| crystal | symmetry | system | functional | remark | result | experiment |
|---|---|---|---|---|---|---|
| Sn6GePb5 | No. 156 | - | r²SCAN | - | theoretical bandgap energy 0.00 eV | - |
| RuCo4 | No. 87 | - | r²SCAN | - | mean density of states in a window of roughly ±0.2 eV centred on EF 0.816 states/eV per atom; degree of spin polarisation around EF -30.72 %; largest on-site spin moment 1.868 Bohr magnetons | - |
| ZnTe | F-43m | - | GGA-PBEsol | - | orientationally averaged effective hole mass (harmonic average) 0.185 mₑ; shear modulus (VRH average) 24.46 GPa; aggregate Young's modulus Y (VRH) 63.26 GPa; second-order elastic constant C11 72.14 GPa; second-order elastic constant C12 40.41 GPa | hole mass = 0.65 m_e (zincblende), shear modulus = 23.5 GPa, Young's modulus = 64 GPa (zincblende, isotropic polycrystal average), C11 = 71.3 GPa (300 K), C12 = 40.9 GPa (cubic) |
| RaAgSCl | No. 129 | - | HSE | - | theoretical minimum vertical band gap 2.326 eV; orientationally averaged effective hole mass (harmonic average) 1.445 mₑ | - |
| CsTaCl3 | No. 194 | - | SCAN | doubtful: it includes the strain energy of another functional's geometry | formation energy -1.43 eV/atom | - |
| gamma-CsPbI3 | No. 62 | +1.5% biaxial strain in the (001) plane | SevenNet-0 (machine-learned potential) | - | V/N 50.2 A^3/atom | unstrained CsPbI3 (Pnma): volume = 44.51 Å³/atom (295 K, diffraction) |
| MnFePt3Ni3 | C2/m | - | PBEsol+DMFT | - | theoretical bandgap energy 0.00 eV | - |
| LiNaSO4 | No. 82 | - | GGA-PBEsol | - | shear modulus (VRH average) 13.47 GPa; aggregate Young's modulus Y (VRH) 36.21 GPa; second-order elastic constant C11 59.81 GPa; second-order elastic constant C12 27.72 GPa; second-order elastic constant C13 31.95 GPa | - |
| Cd4HgSe2Te3 | R3m | +1.2% uniaxial strain along [11-20] | HSE | - | ⟨ε⊥⟩ -0.400 % | - |
| IrNi3Ag6Al2 | P3m1 | - | r²SCAN | - | theoretical bandgap energy 0.00 eV | - |
| C14H16N2Se6 | No. 2 | at 4 GPa | rVV10 | - | electron effective mass 1.56 mₑ | - |
| SrTa2Sb2O11 | No. 8 | - | GGA-PBEsol | doubtful | orientationally averaged effective hole mass (harmonic average) 6.036 mₑ | - |